DFT results

Compound  Space group  Case  Functional  Remark  Result  experiment
cubic MoCo2Al  Fm-3m  -  MACE-MPA-0 (machine-learned potential)  -  elastic stiffness constant C11 236.6 GPa; elastic stiffness constant C12 239.2 GPa; elastic stiffness constant C44 88.60 GPa  -
trigonal PbZrCO  P3m1  -  rev-vdW-DF2  -  volume 19.0 Å³/atom  -
Si2CGe  P-4m2  -  GGA-PBEsol  without LO-TO splitting  top zone-centre optical mode 622 cm⁻¹  -
trigonal molybdenum monocarbide (MoC)  P3m1  biaxially strained by -1.5% in the (0001) plane  PET-OMat-S (machine-learned potential)  -  volume 11.8 Å³/atom  -
ZrS2  -  sheet, +2% uniaxial strain along a shortest lattice vector  HSE  -  computed band-gap energy 2.10 eV  -
Sr2TiN2F2  I4/mmm  -  SevenNet-0 (machine-learned potential)  -  volume 15.1 Å³/atom  -
hexagonal SrGa2P2  P63/mmc  -  HSE06@PBE  -  computed minimum direct band gap 0.913 eV  -
simple cubic elemental bismuth  Pm-3m  -  revPBE  -  volume 35.8 Å³/atom  Bi (R-3m): volume = 35.07 Å³/atom (78 K, diffraction)
tetragonal MnFeNi6  P4/mmm  -  GGA-PBEsol  -  DOS near EF (about ±0.2 eV) 0.739 states/eV per atom; electron spin polarization in an energy window around EF -37.78 %; largest on-site spin moment 3.277 Bohr magnetons  -
tetragonal RhIrAl2  P4/mmm  -  r²SCAN  -  volume 13.3 Å³/atom  -
trigonal Ti4Mo2CN  P-3m1  -  PET-MAD-S 1.6 (machine-learned potential)  without LO-TO splitting  top zone-centre optical mode 626 cm⁻¹  -
monoclinic Al2RuFeO6  C2/m  -  HSE  -  total magnetic moment per atom 0.50 μB/atom  -
monoclinic Co3Cd4  C2/m  -  PET-OMat-S (machine-learned potential)  without LO-TO splitting  top zone-centre optical mode 226 cm⁻¹  -
orthorhombic InGaAlSb3  Imm2  uniaxial [001] strain of +1%, laterally clamped  PET-MAD-S 1.6 (machine-learned potential)  -  energy relative to the unstrained structure 0.686 meV atom⁻¹; stress along the uniaxial loading direction (positive for tension) 0.686 GPa  -
monoclinic Ni4GeSi3  Pm  -  r²SCAN  -  DOS near EF (about ±0.2 eV) 0.260 states/eV per atom  -
Pb2Si3CGe4  R3m  at 3 GPa  GGA-PBEsol  -  relative volume variation -4.298 %  -